First-principles data

r²SCAN with spin-orbit coupling predicts that BeSiP2 (I-42d) has a valley splitting energy at the top of the valence band with the r2SCAN meta-GGA of 0.000 meV.

DFT (r2SCAN) gives CuCN (P6_3mc) a D_calc of 4.20 g/cm3 and a cohesive energy of the solid of 5.01 eV/atom. Experiment gives CuCN (phase not stated) a density of 2920 kg/m³ (298 K).

r²SCAN+rVV10 gives TlBiTe2 (P-3m1) a D_calc of 7.86 g/cm3, a formation energy with respect to competing phases of 24 meV atom⁻¹ and a cohesive energy of the solid of 2.80 eV/atom. When TlBiTe2 (R-3m) is measured, the density is 8.15 g/cm³ (X-ray density).

r²SCAN+U gives KBiFe2O5 (R3) a formation enthalpy of -1.59 eV/atom.

DFT-PBE gives SrCaCu (Pnma) an average volume per atom of 33.3 A^3/atom.

DFT (r2SCAN) gives Na2MnP (P4/nmm) a formation enthalpy of -0.51 eV/atom.

DFT (r2SCAN) predicts that Lu2Pt2Pb (P4/mbm) has a D_calc of 14.74 g/cm3, a formation energy with respect to competing phases of -8 meV atom⁻¹, a cohesive energy of the solid of 5.68 eV/atom and a density of states at the Fermi level of 0.42 per eV per atom.

DFT-PBE gives Ba2LuUO6 (P2_1/c) a magnetic moment per atom of 0.10 Bohr magnetons per atom.

DFT (r2SCAN) predicts that MnAlSi (Fdd2) (no spin) has a shear modulus of 130 GPa and an elastic modulus (E) of 318 GPa.

r²SCAN+U+rVV10 predicts that MgTiSeCl3 (P-3m1) (remark: the magnetic order is undecided) has a magnetic moment per atom of 0.00 Bohr magnetons per atom.

DFT (r2SCAN) predicts that BaGdMnAsTe2 (Cmcm) has a shear modulus of 26 GPa and an elastic modulus (E) of 65 GPa.

r²SCAN+U gives NaCoO2 (I-42d) an average volume per atom of 12.5 A^3/atom.

DFT (r2SCAN) predicts that ThPt2P2 (P4/nmm) has a magnetic moment per atom of 0.00 Bohr magnetons per atom.

r²SCAN+D4 predicts that (C12H8Cl)Cl (P-1) has an average volume per atom of 11.0 A^3/atom. As measured, it has a volume of 10.75 Å³/atom (125 K, diffraction).

DFT (r2SCAN) gives double perovskite Sr2YSbO6 a theoretical bandgap of 4.79 eV.

DFT (r2SCAN) predicts that TaCo2Al5 (I4/mmm) has a magnetic moment per atom of 0.00 Bohr magnetons per atom.

DFT (r2SCAN) predicts that Ac2HfTiO6 (P2_1/c) has a formation enthalpy of -3.51 eV/atom.

DFT (r2SCAN) predicts that PbMgTi2O6 (R-3) (no spin) has a formation enthalpy of -2.87 eV/atom.

r²SCAN+rVV10 predicts that LiSbSe2 (C2/c) has a D_calc of 5.05 g/cm3, a formation energy with respect to competing phases of -3 meV atom⁻¹, a cohesive energy of the solid of 3.17 eV/atom and a density of states at the Fermi level of 0.02 per eV per atom.

r²SCAN+U gives LiNi4O4F (C2/m) a largest atom-resolved magnetic moment of 1.66 μB, a Js of 0.00 T and a FM stabilisation energy against the most favourable competing order of -84 meV per magnetic atom.

DFT-PBE predicts that ScRh2Sb (Fm-3m) has a magnetic moment per atom of 0.00 Bohr magnetons per atom.

r²SCAN+U+rVV10 gives MnWBr5 (C222_1) a D_calc of 5.17 g/cm3 and a formation energy with respect to competing phases of 69 meV atom⁻¹.

hybrid DFT (HSE06) predicts that Tl2S3 (Cmc2_1) has a theoretical lowest direct bandgap of 1.31 eV.

DFT (r2SCAN) gives NbCoB (Pnma) (spin-unpolarized) an incompressibility of 280 GPa.

DFT (r2SCAN) predicts that BaCu3H5 (I4/mcm) has an average volume per atom of 12.5 A^3/atom.

r²SCAN+rVV10 gives CuMgNi3O5 (C2/m) a theoretical lowest direct bandgap of 1.17 eV.

r²SCAN+rVV10 gives AgCoCl3 (C222_1) a formation enthalpy of -0.84 eV/atom.

r²SCAN+rVV10 predicts that NaBaBi (P-62m) has an average volume per atom of 36.5 A^3/atom. When it is measured, the volume is 36.16 Å³/atom (diffraction).

r²SCAN+rVV10 gives Cs2MnSe2 (Ibam) a D_calc of 4.47 g/cm3, a formation energy with respect to competing phases of -35 meV atom⁻¹ and a cohesive energy of the solid of 3.40 eV/atom.

r²SCAN+rVV10 gives ThSbSe (P4/nmm) a D_calc of 9.02 g/cm3, a formation energy with respect to competing phases of 26 meV atom⁻¹, a cohesive energy of the solid of 5.42 eV/atom and a density of states at the Fermi level of 0.43 per eV per atom.

DFT (r2SCAN) predicts that K2MoCl4 (P4/mmm) has an average volume per atom of 29.2 A^3/atom.

DFT (r2SCAN) gives Lu6Co6Ni16Al (P3m1) an average volume per atom of 13.9 A^3/atom.